With DFT (PBEsol), we obtain for SrAg₂ZrSn₂ [R3m] (+0.8% biaxial strain in the (0001) plane) an a-axis length of 4.669 Å, a unit-cell edge length c of 23.88 Å, a D_calc of 6.984 g cm⁻³, a mean nearest-neighbor separation of 2.796 Å, a shortest bond length from Sr to its first coordination sphere of 2.980 Å and a maximum distance from Sr to its first-shell neighbors of 3.476 Å.
Calculations on Pb3CdSe4 [C2/m] (+3% biaxial strain in the (100) plane) with GFN1-xTB (tight binding) yield a volume of 26.1 Å3/atom.
Calculations on InN with AM05 yield a formation energy from the elements of -0.06 eV per atom. In experiments on it, the formation enthalpy is -4.2 kcal/mol (298 K).
With PBE+D3(BJ), we obtain for Al2SbPO8 [P222] a D_calc of 3.094 g cm⁻³, a mean nearest-neighbor separation of 1.725 Å, an a-axis length of 4.818 Å, a length of lattice vector b of 5.382 Å, a unit-cell edge length c of 6.928 Å and a mean distance between the antimony site and the 4 closest atoms of 1.928 Å.
Calculations on ordered Ba₀.₅Ca₀.₅ZrO₃ [P4/mmm] with DFT-LDA (remark: doubtful) yield a formation energy from the elements of -3.59 eV per atom.
With DFT-LDA, we obtain for an isolated sheet of WV₂S₆ a near-Fermi-level density of states (DOS, window half-width ≈ 0.2 eV) of 0.568 states/eV per atom and a largest single-site spin moment (m_max) of 0.000 Bohr magnetons.
With r²SCAN+SOC, we obtain for cubic MoO₃ (remark: doubtful: the gap is so narrow that the bands may be crossed or inverted) a calculated minimum vertical band gap of 1.196 eV. Measurements on MoO3 (orthorhombic alpha-MoO3, Pnma) find a smallest direct gap of 3.2 eV (nanostructure, diffuse reflectance spectroscopy).
With optB88-vdW, we obtain for HfZrTiTe6 [P3m1] (+0.75% biaxial strain in the (0001) plane) a near-Fermi-level density of states (DOS, window half-width ≈ 0.2 eV) of 0.342 states/eV per atom, an energy relative to the unstrained structure of 0.900 meV per atom and an avg. in-plane stress (+ = tension) of 0.666 GPa.
With GFN1-xTB (tight binding), we obtain for Ga₃Al₃NP₅ [Cm] (+2% uniaxial strain along [010]) an energy relative to the unstrained structure of 2.492 meV per atom and a σ (uniaxial, tension positive) of 1.939 GPa.
Calculations on spinel MgGa2O4 [Fd-3m] (at 1.5 GPa) with HSE06@PBE yield a calculated minimum vertical band gap of 5.081 eV.
Calculations on In₂GaSb₃ [P3m1] with optB88-vdW (remark: doubtful: it includes the strain energy of another functional's geometry) yield a formation energy from the elements of -0.07 eV per atom.
With revPBE, we obtain for SnGe₄Pb [C2] a volume of 25.6 Å3/atom.
Calculations on RbLiMnF6 [Imma] with PBE+U yield a magnetic moment per atom of 0.33 Bohr magnetons per atom.
With SevenNet-0 (machine-learned potential), we obtain for TiTaCo₆ [P4/mmm] (remark: without LO-TO splitting) a highest optical phonon frequency at Γ of 231 1/cm.
With PBE+D3(BJ), we obtain for Sn₅ZnO₆ [P4mm] a volume of 17.3 Å3/atom.
With rSCAN, we obtain for Sc2AlN3 [P-3m1] a volume of 10.3 Å3/atom.